Calculated properties

trigonal GaB2PAs2 [P3m1, no. 156]; optB88-vdW; V/N 16.2 Å³/atom
MnFeAs [P-62m]; PET-OMat-S (machine-learned potential); V/N 13.1 Å³/atom [experiment: volume 13.38 Å³/atom (diffraction)]